{"formula": "monoclinic RbNaAgH3", "sg": "P2_1/m", "xc": "DFT-r2SCAN", "splitting of the top two valence bands [eV]": 0.30}
{"formula": "triclinic AgScCr2O8·2H2O", "sg": "P-1", "xc": "DFT-r2SCAN", "electron m* at 11° relative to the a axis [m_0]": 2.1, "m_e* at 11° from [011] [m_0]": 7.5, "m_e* at 24° from [01−1] [m_0]": 13}
{"formula": "tetragonal Ba2GeTe2F2", "sg": "P-4m2", "xc": "r2SCAN+rVV10", "m_h (∥ ab) [m_0]": 0.54, "hole effective mass along the c axis [m_0]": 6.2}
{"formula": "monoclinic Sr2AlSi2", "sg": "C2/m", "xc": "DFT-r2SCAN", "unscreened Drude plasma energy [eV]": 2.36, "smallest principal value of unscreened ħω_p [eV]": 1.67, "energy of the lowest plasmon mode [eV]": 12.61, "fraction of incident sunlight absorbed by an opaque specimen [%]": 57, "fraction of daylight transmitted by a 10-nm-thick film [%]": 34, "hyperbolic spectral bandwidth Δ(ħω) [eV]": 0.00}
{"formula": "triclinic C8H28Cl8N4O2Sn", "sg": "P-1", "xc": "r2SCAN+rVV10", "N 2p orbital occupancy per atom": 3.6, "mean energy of the filled nitrogen 2p states measured from the valence band edge [eV]": -6.99, "H 1s orbital occupancy per atom": 0.6, "mean energy of the filled hydrogen 1s states measured from the valence band edge [eV]": -5.54, "Sn 5s orbital occupancy per atom": 1.1, "mean energy of the filled tin 5s states measured from the valence band edge [eV]": -7.60}
{"formula": "tetragonal Ti2CoGa2", "sg": "I4_1/amd", "xc": "DFT-r2SCAN", "average volume per atom [A^3/atom]": 15.1}
{"formula": "orthorhombic Pd3BiP", "sg": "Imma", "xc": "DFT-r2SCAN", "density of states at the Fermi energy including spin-orbit interaction [per eV per atom]": 0.40}
{"formula": "monoclinic Rb2TiOs3O12", "sg": "C2", "xc": "DFT-r2SCAN", "magnetisation μ_0M [T]": 0.045}
{"formula": "Ag2CuPtO4", "sg": "P2/m", "xc": "r2SCAN+U", "Cu spin moment magnitude (with SOC) [μ_B]": 0.61}
{"formula": "Sc3HfPt4", "sg": "Pmmm", "xc": "DFT-r2SCAN", "ω_p [eV]": 5.72, "rms Fermi velocity ⟨v_F²⟩^(1/2) [×10⁵ m/s]": 6.00, "product of resistivity and mean free path [×10⁻¹⁶ Ω m²]": 9.65, "lowest plasma frequency ω_p [eV]": 4.91, "largest intraband plasma frequency [eV]": 6.67, "ρλ product along the best axis [×10⁻¹⁶ Ω m²]": 7.57}
{"formula": "cubic silver tungstate", "expt.": "band gap = 3.21 eV (powder, diffuse reflectance)", "xc": "r2SCAN + spin-orbit coupling", "r2SCAN+SOC band gap [eV]": 2.03}
{"formula": "rhombohedral ordered Ba0.5Sr0.5F2", "sg": "R-3m", "xc": "DFT-r2SCAN", "shear elastic modulus [GPa]": 28.5, "E [GPa]": 74.9, "Poisson ratio": 0.31, "ρ [g/cm^3]": 4.63, "inverse volume compressibility [GPa]": 66.8, "universal anisotropy index A^U": 0.03}